Computed values

EuCu2Sn2 in C2/m (on the lattice of CaCu2Sn2) was studied in r²SCAN+SOC, where its maximum atom-resolved spin moment equals 6.448 μ_B and its largest orbital moment magnitude on any atom equals 0.377 μ_B.
Within PBEsol, CeZrPd2Sb2 in No. 12 is found to have a maximum atom-resolved spin moment of 0.700 μ_B.
Within HSE06, NaLaVO4 in No. 129 (uniaxial strain ∥ [001]: -1.5%) (remark: not the ground state) is found to have a maximum atom-resolved spin moment of 0.768 μ_B, a strain-induced change in total energy of 0.784 meV atom⁻¹ and a uniaxial stress (tension positive) of -1.329 GPa.
CrAlH6 in No. 148 was studied in BEEF-vdW, where its maximum atom-resolved spin moment equals 2.964 μ_B.
Mg3NiO4 in No. 221 ([110] axis strained by +3%, remaining dimensions unchanged) was studied in LDA, where its maximum atom-resolved spin moment equals 1.111 μ_B.
Bi2CrAlO6 in No. 146 (lattice fixed to that of Bi2CrGaO6) was studied in AM05, where its maximum atom-resolved spin moment equals 2.751 μ_B.
As measured, MnO (phase not stated) has an ordered moment of 4.58 μB (for Mn, type-II antiferromagnetic phase). Within r²SCAN0, manganese(II) oxide in No. 36 is found to have a maximum atom-resolved spin moment of 4.269 μ_B.
Experiment gives unstrained MnNiO3 (R-3) an ordered moment of 2.2 μB (for Mn, neutron diffraction). ilmenite-type MnNiO3 in R-3 (-2% biaxial strain in the (0001) plane) was studied in r²SCAN+rVV10, where its maximum atom-resolved spin moment equals 2.502 μ_B.
Within DD-PBE0, LiFeF6 in No. 148 is found to have a maximum atom-resolved spin moment of 2.745 μ_B.
manganese carbodiimide in No. 166 was studied in PBEsol, where its maximum atom-resolved spin moment equals 4.087 μ_B.
Within r2SCAN, NiAlF6 in C2/m is found to have a maximum atom-resolved spin moment of 0.921 μ_B.
KErS2 in No. 166 was studied in r2SCAN (remark: not the ground state), where its maximum atom-resolved spin moment equals 2.915 μ_B.
CuAgS4O10 in No. 2 (lattice fixed to that of CuAgSe4O10) was studied in HSE06+D3(BJ), where its maximum atom-resolved spin moment equals 0.705 μ_B.
Ba2IrZnO6 in No. 225 (+2% equibiaxial strain in (001), other strain components zero) was studied in r2SCAN (remark: not the ground state), where its maximum atom-resolved spin moment equals 1.325 μ_B, its strain-induced change in total energy equals 9.379 meV atom⁻¹ and its half-trace of the in-plane stress tensor (compression negative) equals 5.321 GPa.
BaVO2 in R-3m was studied in HSE06 (remark: not the ground state), where its maximum atom-resolved spin moment equals 2.398 μ_B.
In experiments on unstrained CrSiTe3 (rhombohedral van der Waals layered, R-3), the ordered moment is 2.8 μB (single crystal, for Cr, 2 K, isothermal magnetization). chromium silicon telluride in No. 148 (uniaxial strain ∥ [1-100]: +2.4%) was studied in r²SCAN+D3(BJ), where its maximum atom-resolved spin moment equals 3.332 μ_B, its strain-induced change in total energy equals 4.376 meV atom⁻¹ and its uniaxial stress (tension positive) equals 2.084 GPa.
Within vdW-DF-cx, Mn4S3Te in No. 8 (lattice fixed to that of Cd4S3Te) is found to have a maximum atom-resolved spin moment of 4.800 μ_B.
NiSc2SiO6 in No. 148 was studied in PBEsol+U, where its maximum atom-resolved spin moment equals 1.736 μ_B.
Within r²SCAN+rVV10, CaMnF6 in R-3m (on the lattice of SrMnF6) is found to have a maximum atom-resolved spin moment of 2.577 μ_B.
Cs2MoF5 in No. 123 (-1.5% (001) biaxial strain) was studied in r²SCAN+D3(BJ)-ATM (remark: not the ground state), where its maximum atom-resolved spin moment equals 1.936 μ_B, its strain-induced change in total energy equals 1.235 meV atom⁻¹ and its half-trace of the in-plane stress tensor (compression negative) equals -0.601 GPa.
VTl2F4 in No. 139 was studied in HSE06, where its maximum atom-resolved spin moment equals 2.427 μ_B.
Within BLYP, Sr2CoZnO2Se2 in P3m1 (-0.5% uniaxial strain along [11-20]) (remark: not the ground state) is found to have a maximum atom-resolved spin moment of 2.431 μ_B.
Within r²SCAN+rVV10, Rb2CrF5 in No. 123 is found to have a maximum atom-resolved spin moment of 2.521 μ_B.
Ba2ErBiO6 in Fm-3m was studied in HSE06 (remark: doubtful: the run may have ended in a false, metastable or unconverged electronic or spin state), where its maximum atom-resolved spin moment equals 3.136 μ_B.
Measurements on unstrained Ni2SiO4 (Pnma) find an ordered moment of 2.03 μB (for Ni, 2 K, neutron powder diffraction). Within LDA+U, nickel orthosilicate in No. 227 (+3% equibiaxial strain in (111), other strain components zero) is found to have a maximum atom-resolved spin moment of 1.759 μ_B.
Within HSE06, MnIn2S2Se2 in No. 1 (lattice fixed to that of MnGa2S2Se2) is found to have a maximum atom-resolved spin moment of 4.402 μ_B.
La2Mn2O3S2 in No. 139 was studied in WC, where its maximum atom-resolved spin moment equals 3.971 μ_B.
Within r2SCAN, La2CoNiO6 in No. 148 (sheared by +3.6% between the [11-20] and [1-100] axes) is found to have a maximum atom-resolved spin moment of 1.470 μ_B, a strain-induced change in total energy of 3.309 meV atom⁻¹ and a shear stress τ of 2.633 GPa.
GdRbO2 in No. 166 was studied in PBEsol, where its maximum atom-resolved spin moment equals 6.857 μ_B.
Within HSE06, AgNi2VS4 in No. 111 (uniaxial strain ∥ [110]: -1.2%) is found to have a maximum atom-resolved spin moment of 0.963 μ_B, a strain-induced change in total energy of 0.380 meV atom⁻¹ and a uniaxial stress (tension positive) of -0.452 GPa.
Within r²SCAN+rVV10, CrSbF6 in R-3 (+3% shear strain between [1-100] and [0001]) is found to have a maximum atom-resolved spin moment of 2.565 μ_B.
Within SCAN+rVV10, PtNO2F6 in No. 65 (at 1.5 GPa) is found to have a maximum atom-resolved spin moment of 0.522 μ_B.